First-principles data

formula & space group & system & functional & remark & computed band-gap energy [eV] & lab value \\
\hline
tetragonal AsCdCu & I41md & - & hybrid DFT (HSE06) & - & 0.00 & - \\
monoclinic ordered Sn0.5Si3.5C & Cm & - & DFT (r2SCAN) & - & 0.00 & - \\
cubic AlCo2Nb & Fm-3m & at the lattice parameters of NbIr2Al & SCAN & - & 0.00 & - \\
trigonal NbPtS6Sn & P3m1 & sheared by +1.12% between the [1-100] and [11-20] axes & MS-PBEl & - & 0.00 & - \\
Cd8S6TeSe & Pm & on the lattice of Hg8S6TeSe & DFT (LDA) & - & 0.56 & - \\
monoclinic C3Hf2W2 & C2/m & - & DFT (PBEsol) & - & 0.00 & - \\
trigonal SSe5SiSn2 & P3m1 & - & rev-vdW-DF2 & - & 0.24 & - \\
monoclinic Ba2BiO6Ta & C2/m & - & GLLB-SC & - & 4.31 & Ba2BiO6Ta (R-3): band gap = 3.2 eV (film, 40 nm, optical absorption) \\
Mg3Zr2TaZn3Sn3 & P-1 & P-1 order with 67% unlike pairs & hybrid DFT (HSE06) & - & 0.00 & - \\
monoclinic Co2Mn3Ni4Pt3 & P2/m & sheared by +3.38% between the [100] and [010] axes & vdW-DF2 & - & 0.00 & - \\
Co2Cu2Ni & P-1 & P-1 order with 50% unlike pairs & hybrid DFT (HSE06) & - & 0.00 & - \\
orthorhombic Br2CSe4 & Pna21 & - & vdW-DF3-opt2 & doubtful: it relaxed to a cell whose proportions differ from the given one's by over 8% & 1.16 & - \\
tetragonal B2Ti2Y & I4/mmm & at the lattice parameters of LaTi2B2 & DFT (LDA) & - & 0.00 & - \\
orthorhombic Fe3GaPt4 & Pmmm & - & PBEsol+DMFT & - & 0.00 & - \\
tetragonal CMn2Si2Ti2 & I4/mmm & at the lattice parameters of Mn2Zr2CSi2 & PBEsol+SOC & - & 0.00 & - \\
rhombohedral CrF6 & R-3 & - & hybrid DFT (HSE06) & - & 3.23 & - \\